Calculated properties

DFT-PBEsol run on (100)-oriented tetragonal TiAu3 surface (space group I4/mmm), 8.5 Å slab finished: net spin moment = 0.07 Bohr magnetons per atom
DFT-PBEsol run on polar corundum GaFeO3 (remark: not the ground state) finished: net spin moment = 0.99 Bohr magnetons per atom [observed: GaFeO3 (orthorhombic Pc2_1n, Pna21): saturation moment per atom = 0.09 μB (ceramic, 5 K, vibrating sample magnetometry)]
DFT (LDA) run on monoclinic HfTi2VO8 (space group P2) finished: net spin moment = 0.08 Bohr magnetons per atom
DFT-PBE run on Fe, (0001) surface slab, thickness ~10 Å, Ni replacing the outermost Fe atoms (remark: doubtful) finished: net spin moment = 0.54 Bohr magnetons per atom
revPBE run on rhombohedral FeCoPtNi (space group R3m) finished: net spin moment = 1.39 Bohr magnetons per atom [observed: FeCoPtNi (alloy, Fm-3m): saturation moment per atom = 1.452 μB (50 K, isothermal magnetization)]
rev-vdW-DF2 run on 1T-CrTe2 (space group P-3m1), nanosheet, 3L finished: net spin moment = 0.81 Bohr magnetons per atom
DFT-PBEsol run on CeNi2B2C (space group I4/mmm), (100) surface, 5.4 Å film finished: net spin moment = 0.11 Bohr magnetons per atom
DFT (LDA) run on (100)-oriented Cu2Sb-type Fe2As surface, 3.7 Å slab finished: net spin moment = 1.57 Bohr magnetons per atom
DFT-PBE run on CoPtNi, (001) surface slab, t_film ≈ 13 Å, surface ∥ parent {0001}_hex, Pd replacing the outermost Pt finished: net spin moment = 0.97 Bohr magnetons per atom
DFT (LDA) run on hexagonal Ti2Fe3Ga (space group P6_3/mmc) finished: net spin moment = 0.54 Bohr magnetons per atom
DFT (LDA) run on trigonal MnSiSb2 (space group P3m1) finished: net spin moment = 0.92 Bohr magnetons per atom
DFT (LDA) run on orthorhombic CoPd2Ni (space group Pmmm) finished: net spin moment = 0.79 Bohr magnetons per atom
DFT-PBE run on (100)-oriented tetragonal Fe2PtPd surface (space group I4/mmm), 5.7 Å slab finished: net spin moment = 1.75 Bohr magnetons per atom
DFT-PBEsol run on FeBiI (space group Pmn21) finished: net spin moment = 0.55 Bohr magnetons per atom
DFT (LDA) run on (010)-oriented orthorhombic CrSb2 surface (space group Pnnm), 13.5 Å slab finished: net spin moment = 0.91 Bohr magnetons per atom
DFT-PBE run on monoclinic MnInV2O8 (space group C2/m) finished: net spin moment = 0.33 Bohr magnetons per atom
rev-vdW-DF2 run on inverse Heusler Mn2RuSi (remark: doubtful) finished: net spin moment = 0.50 Bohr magnetons per atom
DFT-PBEsol run on (100)-oriented monoclinic CrFe4 surface (space group C2/m), 5.7 Å slab finished: net spin moment = 1.79 Bohr magnetons per atom
DFT-PBEsol run on B20 MnSi finished: net spin moment = 0.48 Bohr magnetons per atom [observed: saturation moment per atom = 0.2 μB (magnetization measurement)]
DFT-PBE run on MnCoAl2, (110) surface slab, thickness ~8 Å, Ga replacing the outermost Al atoms finished: net spin moment = 0.76 Bohr magnetons per atom
DFT (LDA) run on Mn3Sn (space group P63/mmc) finished: net spin moment = 1.31 Bohr magnetons per atom
DFT-PBE run on cubic EuS (space group Fm-3m) finished: net spin moment = 3.50 Bohr magnetons per atom [observed: saturation moment per atom = 3.45 μB]
revPBE run on (101)-oriented tetragonal LaMn2Si2 surface (space group I4/mmm), 11.3 Å slab finished: net spin moment = 0.95 Bohr magnetons per atom
DFT-PBE run on (001)-oriented Ruddlesden-Popper Ba2RuO4 surface, 13.6 Å slab finished: net spin moment = 0.24 Bohr magnetons per atom